- tetragonal CaMgSb (I4/mmm, tetragonal): r2SCAN+rVV10 elongation of the equilibrium shape 1, flatness of the equilibrium shape 1.323, share of the equilibrium shape on its main form of face 32 %, mean surface energy of the equilibrium shape 0.75 J/m², formation energy of a 5 nm particle -0.709 eV per atom, sphericity of the equilibrium shape 0.90
- CsTe4Se2 (P1): r2SCAN+rVV10 shear modulus 7 GPa, Young's modulus 17 GPa
- Bi24NbSb7S48 (P1): r2SCAN+rVV10 formation energy -0.40 eV/atom
- LaPd2Pt3 (P6/mmm), interstitial N: r²SCAN binding energy of one added N atom -1.72 eV, volume that one added N atom takes up 5.9 Å³, change of the cell's net moment with one N atom added 0.00 μB
- orthorhombic Hf2InNb (Cmcm, orthorhombic), (110) surface plane: r²SCAN (remark: on (110), O next to Hf, H to Hf and Nb) energy of H2O's fragments side by side in r2SCAN -2.80 eV
- tetragonal Co2Si2Zr (I4/mmm, tetragonal): GGA-PBEsol net magnetic moment 0.00 μB/atom
- B1 PbSe, neutral selenium vacancy, Se-rich: r²SCAN formation energy 2.56 eV
- half-Heusler ScPdSb (F-43m): r²SCAN net magnetic moment 0.00 μB/atom
- cubic Al2CNb3 (P4132, cubic), chlorine interstitial defect: r²SCAN (remark: with the framework broken) binding energy of one added Cl atom -4.75 eV
- monoclinic AgGaMgTe3 (Cm, monoclinic), (010) surface plane: r2SCAN+rVV10 semilocal electron affinity 4.26 eV, semilocal ionisation energy 4.92 eV
- HfZr3O8 (P-1): HSE computed least direct gap 5.35 eV
- antiperovskite Pr3InN (Pm-3m): r²SCAN density 6.98 g/cm³, energy above competing phases -104 meV/atom, states at Fermi level 0.36 per eV per atom
- Sr2CdAs2 (Cmc21): r²SCAN computed least direct gap 0.97 eV
- rhombohedral Ca4CoO6 (R-3c, rhombohedral), (11-20) surface plane: r²SCAN (remark: on (11−20), C nearest to Ca, H to O) energy of CH4's fragments side by side in the try's functional 0.79 eV
- cubic HfO7V2 (Pa-3, cubic): r2SCAN+U formation energy -2.82 eV/atom
- cubic BiIn27P26 (F-43m, cubic): HSE computed band gap 1.16 eV
- BaInAlTe4 (P4/nbm), neutral Al vacancy: r2SCAN+rVV10 change of the net moment by a vacancy 1 μB
- triclinic FeP4Si4 (P1, triclinic): r²SCAN static permittivity that screens a point charge 17.9
- CaCd11Zn4Se16 (I-42m): r2SCAN+rVV10 volume 27.1 Å³/atom
- rhombohedral Al2O4Sr (R-3m, rhombohedral): r²SCAN formation energy -3.19 eV/atom; vs measured: Al2O4Sr (P21): formation enthalpy = -2325 kJ/mol (298 K, Barin's thermochemical tables)
- tetragonal Al4CoFe3 (P4/mmm, tetragonal): r²SCAN spin polarisation of the current, negative for the minority spin 0.00 %, lowest plasma frequency of any direction 2.65 eV, highest plasma frequency of any direction 2.79 eV, resistivity times mean free path 27.4 10⁻¹⁶ Ω m², resistivity times mean free path, along the best axis 24.2 10⁻¹⁶ Ω m², resistivity times mean free path, along the worst axis 37.1 10⁻¹⁶ Ω m²
- BaPb3-type Al3Y, (02-21) surface plane: GGA-PBEsol surface energy 1.36 J/m2
- cubic Cd3MgS4 (P-43m, cubic): HSE computed band gap 2.70 eV
- AlC2Ti3 MAX phase, (0001) surface plane: LDA surface energy 2.13 J/m2
- Co7Pd24As (Pm-3m): r²SCAN density 11.01 g/cm³, energy above competing phases 53 meV/atom, cohesive energy 4.22 eV/atom, states at Fermi level 0.84 per eV per atom
- orthorhombic B4CrSc (Pbam, orthorhombic): r²SCAN bulk modulus 218 GPa
- monoclinic O3SbSm3 (C2/m, monoclinic): G0W0@r2SCAN (remark: 4f levels left out) computed band gap by G0W0 1.49 eV
- TiTaSbO6 (Cc): r2SCAN+U volume 12.3 Å³/atom
- 6H-Ba3O9Sb2Zn, (10-10) surface plane, another cut: r²SCAN surface energy 1.18 J/m2
- tetragonal Ge3Ta5 (I4/mcm, tetragonal): r²SCAN density 14.15 g/cm³, energy above competing phases 21 meV/atom, cohesive energy 6.82 eV/atom, states at Fermi level 0.41 per eV per atom
- orthorhombic SiSr2Zn (Amm2, orthorhombic): r²SCAN computed band gap 0.00 eV
- rhombohedral BaO3Ti (R3m, rhombohedral): HSEsol computed least direct gap 4.15 eV, computed band gap with spin-orbit coupling 3.85 eV, density 6.20 g/cm³, energy above competing phases -41 meV/atom; vs measured: BaO3Ti (perovskite, P4mm): band gap = 3.3 eV (approximate), density = 6.02 g/cm³; BaO3Ti (tetragonal, P4mm): smallest direct gap = 3.13 eV (single crystal, 298 K, from k^2 extrapolation, optical absorption edge)